DFT results

[DFT-PBE] Sn5SiGe6 (space group P31m) (remark: doubtful): arithmetic mean of the Voigt and Reuss shear moduli = 30.94 GPa, VRH-averaged elastic modulus E = 76.58 GPa, Poisson's ratio (Hill) = 0.238, theoretical Vickers hardness (Hv, empirical model) = 4.672 GPa, longitudinal sound velocity vl (polycrystalline) = 4.178 km s⁻¹, shear sound speed (polycrystalline) = 2.451 km s⁻¹
[PET-OMAD-S (machine-learned potential)] Ga3BP4 (space group R3m): arithmetic mean of the Voigt and Reuss shear moduli = 53.54 GPa, VRH-averaged elastic modulus E = 135.0 GPa, elastic modulus C11 = 165.6 GPa, elastic modulus C12 = 59.90 GPa, elastic modulus C13 = 47.61 GPa, elastic modulus C33 = 205.9 GPa
[PET-OMat-S (machine-learned potential)] TaNbW2Si8 (space group Cmm2): arithmetic mean of the Voigt and Reuss shear moduli = 138.4 GPa, VRH-averaged elastic modulus E = 334.2 GPa
[PET-OMat-S (machine-learned potential)] Hf2TiCN2 (space group P-3m1): arithmetic mean of the Voigt and Reuss shear moduli = 163.5 GPa, VRH-averaged elastic modulus E = 401.4 GPa, elastic modulus C11 = 458.6 GPa, elastic modulus C12 = 137.2 GPa, elastic modulus C13 = 142.2 GPa, elastic modulus C33 = 449.3 GPa
[MACE-MPA-0 (machine-learned potential)] ordered Si0.375Ge0.625 (space group P-43m): arithmetic mean of the Voigt and Reuss shear moduli = 43.35 GPa, VRH-averaged elastic modulus E = 109.3 GPa, alloy formation energy referenced to the Fd-3m phases of silicon and germanium = 16.77 meV/atom, Poisson's ratio (Hill) = 0.261, theoretical Vickers hardness (Hv, empirical model) = 6.546 GPa, longitudinal sound velocity vl (polycrystalline) = 5.642 km s⁻¹
[Stillinger-Weber (force field)] ordered Cd0.25Hg0.75Se0.125S0.125Te0.75 (space group R3m): arithmetic mean of the Voigt and Reuss shear moduli = 17.19 GPa, VRH-averaged elastic modulus E = 45.84 GPa, elastic modulus C11 = 71.02 GPa, elastic modulus C12 = 35.18 GPa, elastic modulus C13 = 31.81 GPa, elastic modulus C33 = 72.84 GPa
[PET-OMat-S (machine-learned potential)] Nb2WCrN2 (space group P4mm): arithmetic mean of the Voigt and Reuss shear moduli = 139.9 GPa, VRH-averaged elastic modulus E = 360.8 GPa, elastic modulus C11 = 469.1 GPa, elastic modulus C12 = 256.5 GPa, elastic modulus C13 = 163.3 GPa, elastic modulus C33 = 472.2 GPa
[DFT-PBEsol] BVS4 (space group I-4): arithmetic mean of the Voigt and Reuss shear moduli = 11.52 GPa, VRH-averaged elastic modulus E = 29.75 GPa, elastic modulus C11 = 33.46 GPa, elastic modulus C12 = 7.39 GPa, elastic modulus C13 = 24.48 GPa
[PET-MAD-S 1.6 (machine-learned potential)] AgCuAl (space group Imm2) (remark: doubtful): arithmetic mean of the Voigt and Reuss shear moduli = 42.46 GPa, VRH-averaged elastic modulus E = 112.6 GPa, Poisson's ratio (Hill) = 0.326, longitudinal sound velocity vl (polycrystalline) = 4.634 km s⁻¹, shear sound speed (polycrystalline) = 2.353 km s⁻¹, elastic-constant Debye temperature TD = 323.3 K
[MACE-MPA-0 (machine-learned potential)] ordered GaTa0.5Nb0.5O4 (space group I-42d): arithmetic mean of the Voigt and Reuss shear moduli = 53.26 GPa, VRH-averaged elastic modulus E = 144.7 GPa, maximum zone-centre phonon frequency ω_max of the modelled cell = 884.8 1/cm, enthalpy of mixing ΔH_mix from the I-4m2 end members GaNbO4 and GaTaO4 = 0.448 meV/atom
[PET-MAD-S 1.6 (machine-learned potential)] ordered NbPSe0.75S0.25 (space group C2): arithmetic mean of the Voigt and Reuss shear moduli = 66.97 GPa, VRH-averaged elastic modulus E = 169.8 GPa, maximum zone-centre phonon frequency ω_max of the modelled cell = 344.9 1/cm, enthalpy of mixing ΔH_mix from the Immm end members NbPSe and NbPS = 7.854 meV/atom, Poisson's ratio (Hill) = 0.268, longitudinal sound velocity vl (polycrystalline) = 5.845 km s⁻¹
[AM05] diamond (C): arithmetic mean of the Voigt and Reuss shear moduli = 530.0 GPa, VRH-averaged elastic modulus E = 1144 GPa, elastic modulus C11 = 1072 GPa, elastic modulus C12 = 142.3 GPa, elastic modulus C44 = 578.5 GPa, Poisson's ratio (Hill) = 0.079; vs measured: shear modulus = 520 GPa (diamond), Young's modulus = 1000 GPa (diamond), C11 = 1076 GPa (diamond, 300 K), C12 = 125 GPa (diamond, 300 K), C44 = 574 GPa (diamond, single crystal, 300 K, inelastic X-ray scattering), Poisson's ratio = 0.069 (isotropic average of measured elastic constants)
[GFN1-xTB (tight binding)] ordered Sn0.125Si0.875 (space group P-43m): arithmetic mean of the Voigt and Reuss shear moduli = 39.57 GPa, VRH-averaged elastic modulus E = 102.8 GPa, alloy formation energy referenced to the Fd-3m phases of silicon and tin = 32.45 meV/atom
[SevenNet-0 (machine-learned potential)] ordered In0.6Ga0.2Al0.2P (space group Imm2): arithmetic mean of the Voigt and Reuss shear moduli = 28.76 GPa, VRH-averaged elastic modulus E = 75.13 GPa, Poisson's ratio (Hill) = 0.306, theoretical Vickers hardness (Hv, empirical model) = 4.343 GPa, longitudinal sound velocity vl (polycrystalline) = 4.999 km s⁻¹, shear sound speed (polycrystalline) = 2.642 km s⁻¹
[DFT-r2SCAN] Ba4F4BrClI2 (space group I4mm): arithmetic mean of the Voigt and Reuss shear moduli = 15.27 GPa, VRH-averaged elastic modulus E = 38.99 GPa, maximum zone-centre phonon frequency ω_max of the modelled cell = 297.5 1/cm, enthalpy of mixing ΔH_mix from the P4mm end members Ba2F2BrI and Ba2F2ClI = 1.083 meV/atom, Poisson's ratio (Hill) = 0.277, longitudinal sound velocity vl (polycrystalline) = 3.152 km s⁻¹
[PET-OMat-S+D3(BJ) (machine-learned potential)] InSbSTe2 (space group R3m) (remark: doubtful: the cell is unstable against strain in DFT): arithmetic mean of the Voigt and Reuss shear moduli = 9.35 GPa, VRH-averaged elastic modulus E = 26.01 GPa, elastic modulus C11 = 64.20 GPa, elastic modulus C12 = 43.88 GPa, elastic modulus C13 = 24.87 GPa, elastic modulus C33 = 51.20 GPa